Calculated properties

Crystal, Space group, Case, Theory, Remark, Result, measured
VFeP2S6, C2, at 2 GPa, rVV10, -, largest spin moment on one atom 2.903 μB, -
Ba2O8V3Y, Cmmm, -, PBE+U, -, largest spin moment on one atom 1.880 μB, -
cubic LaFeO3, Pm-3m, at 2.5 GPa, PW91, doubtful, largest spin moment on one atom 2.570 μB, LaFeO3 (Pnma) at ambient pressure: ordered moment = 4.6 μB (for Fe)
Co3Cs2F12Zr, R-3m, -, PBE+U, -, largest spin moment on one atom 2.790 μB, -
TiCoGe, P-62m, +1.5% biaxial strain in the (0001) plane, GGA-PBE, -, "largest spin moment on one atom 0.368 μB; energy relative to the unstrained cell 3.219 meV/atom; mean in-plane stress, positive in tension 2.513 GPa", -
CuO4Zn3, C2/m, -0.5% isotropic strain within the (001) plane, r²SCAN, -, largest spin moment on one atom 0.647 μB, -
BaMnSb2, I4/mmm, -0.5% isotropic strain within the (001) plane, HSE, -, largest spin moment on one atom 4.310 μB, "BaMnSb2 (I4/mmm): ordered moment = 3.95 μB (for Mn, at 4 K, by neutron diffraction, on a single crystal)"
AsBa2O6V, Amm2, -, GGA-PBEsol, "doubtful: the k-mesh, or the interpolation on it, may be too coarse", largest spin moment on one atom 0.458 μB, -
O9Ru2SrV2, Cmc21, -, PBE+U, -, largest spin moment on one atom 0.170 μB, -
CoCs3F6, Fm-3m, -, HSE, not the ground state, largest spin moment on one atom 3.219 μB, -
Li2Ni3Si, P4332, -, GGA-PBE, -, largest spin moment on one atom 0.000 μB, -
Cs2F12Fe3Hf, C2/m, -, r²SCAN, -, largest spin moment on one atom 3.700 μB, -